Task: estimate the PET-OMAD-S (machine-learned potential) result for Al<sub>3</sub>In<sub>3</sub>PSb<sub>5</sub> (Pm, no. 6).
Answer: volume 30 Å³/atom

Task: estimate the PET-OMAD-S+D3(BJ) (machine-learned potential) result for ZrSSe (P3m1, no. 156) (ε_[11-20] = -2.4%, uniaxial).
Answer: volume 21 Å³/atom

Task: estimate the DFT (PBEsol) result for NbTiSi<sub>4</sub> (Pmma, no. 51) ((001)-plane biaxial strain: -3%).
Answer: volume 14 Å³/atom

Q: What does MACE-MPA-0 (machine-learned potential) give for Ti3VO8 (Cm)?
A: The volume is 12 Å³/atom.

Q: What does DFT (PBEsol) give for tin antimonide (P6/mmm, no. 191) (at 3 GPa)?
A: The volume is 26 Å³/atom.
In experiments on SnSb (Fm-3m) at ambient pressure, the volume is 28.79 Å³/atom (diffraction).

Q: What does PBE+D3(BJ) give for B4 magnesium monoxide?
A: The volume is 12 Å³/atom.
As measured, MgO (Fm-3m) has a volume of 9.34 Å³/atom (300 K, diffraction).

Task: estimate the SevenNet-0 (machine-learned potential) result for Pt<sub>5</sub>Ti<sub>5</sub>Ge<sub>3</sub>Si<sub>2</sub> (R3m, no. 160) ((0001)-plane biaxial strain: -1.2%).
Answer: volume 17 Å³/atom

Task: estimate the MACE-MPA-0 (machine-learned potential) result for Cu<sub>2</sub>AgPt (P2, no. 3).
Answer: volume 14 Å³/atom

Q: What does PW91 give for Al<sub>2</sub>NiRh (P4/mmm, no. 123) (ε_[001] = +1.2%, uniaxial)?
A: The volume is 13 Å³/atom.

Task: estimate the PET-MAD-S 1.6 (machine-learned potential) result for ordered Si<sub>0.125</sub>Ge<sub>0.875</sub> (Amm2, no. 38) (ε_[010] = +2%, uniaxial).
Answer: volume 23 Å³/atom

Q: What does DFT (LDA) give for Al<sub>4</sub>TaTi (Amm2, no. 38)?
A: The volume is 15 Å³/atom.

Q: What does DFT (PBE) give for Sn<sub>3</sub>CaBa<sub>2</sub>O<sub>9</sub> (Amm2, no. 38)?
A: The volume is 14 Å³/atom.

Task: estimate the DFT (r2SCAN) result for Al<sub>6</sub>Ti<sub>2</sub>Ta (C222, no. 21) (at 20 GPa).
Answer: volume 15 Å³/atom

Q: What does SevenNet-l3i5+D3(BJ) (machine-learned potential) give for GeSi<sub>5</sub>C<sub>6</sub> (P3m1, no. 156)?
A: The volume is 11 Å³/atom.

Q: What does RPBE give for MoTiGeSi<sub>3</sub> (C2, no. 5) ((001)-plane biaxial strain: -2.25%)?
A: The volume is 14 Å³/atom.

Task: estimate the DFT (r2SCAN) result for GeSb2S2Te2 (I-4m2).
Answer: volume 28 Å³/atom

Task: estimate the CHGNet 0.3.0 (machine-learned potential) result for TiFeLaSrO<sub>6</sub> (F-43m, no. 216) (ε_[111] = +0.75%, uniaxial).
Answer: volume 12 Å³/atom

Q: What does SevenNet-0 (machine-learned potential) give for HfZr3C4 (Pm-3m) (-1% uniaxial strain along [111])?
A: The volume is 13 Å³/atom.

Task: estimate the DFT (PBEsol) result for zinc-blende gallium bismide (ε_[001] = +1.6%, uniaxial).
Answer: volume 32 Å³/atom

Task: estimate the DFT (PBEsol) result for In3Ga2PAs4 (R3m).
Answer: volume 25 Å³/atom

Q: What does DFT (LDA) give for Al2InScAs4 (P3m1, No. 156) (+0.75% biaxial strain parallel to (0001))?
A: The volume is 25 Å³/atom.

Q: What does SevenNet-0 (machine-learned potential) give for In2GaAlN4 (P3m1)?
A: The volume is 14 Å³/atom.

Q: What does PET-OMat-S (machine-learned potential) give for NbVO<sub>4</sub> (P2<sub>1</sub>/c, no. 14)?
A: The volume is 11 Å³/atom.

Task: estimate the rev-vdW-DF2 result for ScB<sub>3</sub>N<sub>4</sub> (Imm2, no. 44) (at 3 GPa).
Answer: volume 8 Å³/atom